DFT results

- Sr2GeI6 [R-3m]: HSE06+D3(BJ) (remark: without LO-TO splitting) highest optical phonon frequency at Γ 178 cm-1
- Y4SeS5 [#2]: PET-OMat-S (machine-learned potential) bulk modulus 50 GPa
- Mg5S4Te [I-4m2], -1% biaxial strain in the (001) plane: LDA theoretical band gap 1.40 eV
- Sc2S [#164]: vdW-DF-cx DOS within ~0.2 eV of E_F 0.985 states/eV per atom, Fermi-surface average of v_F 2.167 10⁵ m/s
- MgZn3S4 [#215]: evGW0@PBEsol theoretical band gap 3.73 eV; vs expt.: Zn0.75Mg0.25S (alloy, P63mc): band gap 3.95 eV (film, 300 K, optical transmission)
- Cd5SeTe4 [#82]: r²SCAN mean atomic volume 33.9 A^3/atom
- Sc4HfRu [#123]: PET-MAD-S 1.6 (machine-learned potential) (remark: without LO-TO splitting) highest optical phonon frequency at Γ 276 cm-1
- CuCdGaTe3 [#8]: GAM (remark: without LO-TO splitting) highest optical phonon frequency at Γ 190 cm-1
- YPd2Al3 [P6/mmm], +1.5% biaxial strain in the (10-10) plane: PBEsol+SOC DOS within ~0.2 eV of E_F 0.423 states/eV per atom
- Mg2PdNi [#123]: vdW-DF2 (remark: doubtful: it relaxed to a cell whose proportions differ from the given one's by over 8%) lowest ω_opt(Γ) (< 0 if imaginary) 82.58 cm-1
- W3MoSi2C6 [#156]: r²SCAN lowest ω_opt(Γ) (< 0 if imaginary) 30.16 cm-1
- SrHfO3 [#167]: r²SCAN mean atomic volume 13.7 A^3/atom